Formula & Space group & Theory & Theoretical E$_{g}$ [eV] & expt. \\
\hline
K2BaGd2O5 & R3m & hybrid DFT (HSE06) & 4.31 & - \\
rhombohedral AlGa$_{3}$O$_{6}$ & R3 & DFT (r2SCAN) & 4.20 & Al0.5Ga1.5O3 (alloy, monoclinic beta, C2/m): band gap = 5.15 eV (film, XPS energy loss onset) \\